{"formula": "NbSTe", "sg": "Cm", "case": "at a pressure of 6 GPa", "xc": "r2SCAN+rVV10", "unit-cell parameter a [Å]": 25.43, "lattice parameter b [Å]": 3.434, "unit-cell parameter c [Å]": 5.943, "ρ [g/cc]": 6.574, "average nearest-neighbor distance [Å]": 2.541, "minimum first-shell distance around S [Å]": 2.400}
{"formula": "Nb3TeBr7", "sg": "P3m1", "xc": "SevenNet-l3i5+D3(BJ) (machine-learned potential)", "formation energy [eV/atom]": -1.1}
{"formula": "C18H10Cl2O2S2", "sg": "P-1", "case": "at a pressure of 1 GPa", "xc": "HSE06+D3", "unit-cell parameter a [Å]": 3.799, "lattice parameter b [Å]": 8.667, "unit-cell parameter c [Å]": 11.11, "ρ [g/cc]": 1.797, "average nearest-neighbor distance [Å]": 1.263, "minimum first-shell distance around O [Å]": 1.224, "expt.": "C18H10Cl2O2S2 (P-1): a = 3.861, b = 8.825, c = 11.232 Å (single crystal, 130 K, single-crystal X-ray diffraction, on the paper's own axes)"}
{"formula": "Sc4As3P", "sg": "Pm-3m", "xc": "DFT (PBEsol)", "lowest q = 0 optical phonon frequency ν_opt (minus sign if imaginary) [cm^-1]": 110.2}
{"formula": "Li4H16As3PC4O12", "sg": "P1", "xc": "HSE06+D3(BJ)", "remark": "doubtful: the cell isn't fully relaxed", "calculated band gap Eg [eV]": 6.6}
{"formula": "Heusler AlCo2Ta", "case": "ε_biax = +2% in the (110) plane", "xc": "EAM (force field)", "strain energy per atom [meV atom⁻¹]": 5.470, "average in-plane stress (σxx + σyy)/2 (tensile > 0) [GPa]": 2.962}
{"formula": "Fe2TiGe", "sg": "Fm-3m", "case": "in the HfFe2Ge lattice", "xc": "DFT (PBEsol)", "total magnetic moment per atom [μB/atom]": 0.0}
{"formula": "RhFe4Nb", "sg": "F-43m", "case": "↑↑↓↓", "xc": "PBEsol+SOC", "total magnetic moment per atom [μB/atom]": 0.0}